Calculated properties

| Crystal | Space group | System | expt. | Theory | Remark | Result |
|---|---|---|---|---|---|---|
| In2 O3 | P6₃/mmc | under 6 GPa | In2 O3 (cubic bixbyite, Ia-3) at ambient pressure: highest zone-centre phonon = 628 cm⁻¹ (powder, 300 K, Raman scattering) | r2SCAN meta-GGA | without LO-TO splitting | top optical phonon 646 cm⁻¹ |
| Ga1 In2 N4 Sc1 | Pmm2 | - | - | DFT-LDA | - | energy of formation -0.61 eV per atom |
| B1 Co1 Ni1 | Fmmm | - | - | AM05 | - | net moment 0.20 μB per atom |
| Nb1 Ru4 Ti3 | Pmmm | - | - | HSE06 hybrid DFT | - | energy of formation -0.85 eV per atom |
| Cd1 Hg1 S5 Zn3 | Imm2 | in the unit cell of CdHgZn₃Se₅ | - | HSE06 hybrid DFT | - | calculated band gap 1.71 eV |
| Ge1 In2 Mg1 N4 | I-4 | - | - | DFT (PBEsol) | - | lowest optical phonon at the zone centre (negative if imaginary) 135.9 cm⁻¹ |
| Ta2WCu | Fm-3m | - | - | DFT (PBEsol) | - | density of states within about 0.2 eV of the Fermi level 0.842 states/eV per atom; mean Fermi velocity 3.470 10⁵ m/s; shear modulus (Hill average) 65.37 GPa; Young's modulus (Hill average) 178.8 GPa; elastic constant C11 271.2 GPa; elastic constant C12 202.0 GPa |
| CuInSe2 | P-4m2 | - | CuInSe2 (I-42d): formation enthalpy = -200 kJ/mol, or -0.52 eV/atom | DFT-LDA | - | energy of formation -0.41 eV per atom |
| Cd1 Li1 Rb1 S2 | P3m1 | - | - | PET-MAD-S 1.6 (machine-learned potential) | - | lowest optical phonon at the zone centre (negative if imaginary) 65.36 cm⁻¹ |
| Al1 H1 Na1 Sb1 | R3m | - | - | AK13 | - | mean electron mass 0.37 electron masses |
| Cl1 Cs1 O3 | P2₁/m | - | Cl1 Cs1 O3 (R3m): volume = 19.67 Å³/atom (298 K, diffraction) | r2SCAN meta-GGA | - | volume 21.9 Å³ per atom |
| TaNb3BC3 | Cm | - | - | HSE06 hybrid DFT | - | volume 10.9 Å³ per atom |
| C2 Hf3 N2 Nb1 | P4/mmm | - | - | r2SCAN+SOC | - | energy of formation -1.42 eV per atom |
| corundum-type V2O3 | R-3c | +2.4% uniaxial strain along [0001] | - | SevenNet-0 (machine-learned potential) | without LO-TO splitting | top optical phonon 604 cm⁻¹ |
| Al2PAs | P3m1 | at 0.5 GPa | - | DFT (PBEsol) | - | volume 21.6 Å³ per atom |
| Ba1 I1 Pt1 Sr1 | P2₁/m | - | - | r2SCAN meta-GGA | - | lowest optical phonon at the zone centre (negative if imaginary) 38.17 cm⁻¹ |